{"compound": "(010) orthorhombic W3GeSi5 surface", "space_group": "Fmm2", "system": "13.8 Å film", "method": "PBE", "mean nearest-neighbour distance [Å]": 2.558, "film thickness (nucleus to nucleus) [Å]": 11.70, "shortest interatomic distance d_min [Å]": 2.516}
{"compound": "(010) orthorhombic CoNiGeSi surface", "space_group": "Pmn21", "system": "5.3 Å film", "method": "PBE", "WF [eV]": 4.70}
{"compound": "(0001) A-type La2O3 surface", "system": "6.0 Å film", "method": "PBEsol+D3(BJ)+SOC", "ionisation energy [eV]": 5.56}
{"compound": "(001) monoclinic CuAl5 surface", "space_group": "P2/m", "system": "13.3 Å film", "method": "PBE", "density of states N(E) averaged over approximately EF ± 0.2 eV [states/eV per atom]": 0.379}
{"compound": "LaLuO3", "system": "(11-20)-oriented film, about 8 Å thick (on the ordered crystal's own axes), with Al for the outermost La", "method": "PBE", "ionisation energy [eV]": 6.68}
{"compound": "chloromagnesite (MgCl2)", "method": "PBE+D3(BJ)", "formation energy from the elements [eV/atom]": -2.00, "measured": "formation enthalpy -641.4 kJ/mol (298 K, experimental value from the JANAF tables)"}
{"compound": "inverse perovskite Sc3InN", "method": "PBEsol", "volume [A^3/atom]": 17.4, "measured": "volume 17.60 Å³/atom (diffraction)"}
{"compound": "cubic ZrN", "system": "neutral V_Zr center, 32-atom cell, N-rich", "method": "r2SCAN", "remark": "doubtful", "defect formation energy [eV]": -0.99}
{"compound": "cotunnite-type CaF2", "method": "PBEsol", "formation energy from the elements [eV/atom]": -3.90, "measured": "CaF2 (Fm-3m): formation enthalpy -1220 kJ/mol, or -4.215 eV/atom (298 K)"}
{"compound": "ZrTi3Si8", "space_group": "Amm2", "system": "Ge substituting for Si (next to 2 Si, 4 Ti and 2 Zr), 1 in 24", "method": "r2SCAN", "unit-cell edge length a [Å]": 7.179, "lattice constant b [Å]": 3.576, "c lattice constant [Å]": 13.96, "average distance from the impurity site to the 8 nearest atoms [Å]": 2.653, "ΔV_atom/V_atom [%]": 0.501}
{"compound": "rhombohedral ZrNbC2", "space_group": "R-3m", "method": "PW91", "density of states N(E) averaged over approximately EF ± 0.4 eV [states/eV per atom]": 0.316}
{"compound": "half-Heusler TiNiSi", "method": "PBEsol", "remark": "doubtful", "static relative permittivity": 27.5}
{"compound": "monoclinic KFeCl4", "space_group": "P21/c", "method": "MACE-MPA-0 (machine-learned potential)", "bulk modulus B0 [GPa]": 10}
{"compound": "hexagonal ordered Al0.75Ga0.25N", "space_group": "P63mc", "method": "PBE0@PBE", "calculated energy gap [eV]": 5.55, "measured": "Al0.75Ga0.25N (alloy, wurtzite, P63mc): band gap 5.25 eV (film, 300 K, deep-UV photoluminescence)"}
{"compound": "hcp Cd", "space_group": "P63/mmc", "method": "PBE", "volume [A^3/atom]": 22.7, "measured": "volume 21.59 Å³/atom (diffraction)"}
{"compound": "tetragonal ZnO", "space_group": "P42/mnm", "system": "neutral Li_i center, 32-atom cell, from the pure elements", "method": "r²SCAN+D3(BJ)-ATM", "remark": "doubtful: it includes the strain energy of another functional's geometry", "defect formation energy [eV]": -0.47}
{"compound": "(0001) beta-Ge3N4 surface", "space_group": "P63/m", "system": "7.7 Å film", "method": "PBEsol", "ionisation energy [eV]": 5.98}
{"compound": "tetragonal WGeSi", "space_group": "I4mm", "system": "Sn_Ge center, 1 in 9", "method": "PBE", "density of states N(E) averaged over approximately EF ± 0.4 eV [states/eV per atom]": 0.216}
{"compound": "RhCuAl4", "space_group": "I422", "system": "Mn substituting for Cu, 1 in 4", "method": "PBE", "remark": "doubtful", "net magnetic moment of the simulation cell (spin only) [μ_B]": 1.722}
{"compound": "wurtzite GaN", "space_group": "P63mc", "system": "(10-10) surface, 8.3 Å film", "method": "Stillinger-Weber (force field)", "specific surface energy [J/m2]": 2.09}
{"compound": "hexagonal ordered Sn0.5Si0.5C", "space_group": "P63mc", "system": "Bi_Sn center, 25% Bi", "method": "PBE0", "calculated HOMO-LUMO gap [eV]": 1.589, "net magnetic moment of the simulation cell (spin only) [μ_B]": 1, "maximum local spin moment [μ_B]": 0.402}
{"compound": "Al4Ga2Te3Se3", "system": "Pb_Ga center (next to 1 Al and 3 Se) in a sheet, 25% Pb", "method": "HSE06", "remark": "doubtful", "ionisation energy [eV]": 4.88}
{"compound": "hexagonal BaSrMn2O6", "space_group": "P-6m2", "method": "PBE", "remark": "not the ground state", "calculated energy gap [eV]": 0.30}
{"compound": "monoclinic FeNi2ZnAl2", "space_group": "Pm", "method": "MACE-MPA-0 (machine-learned potential)", "volume [A^3/atom]": 12.0}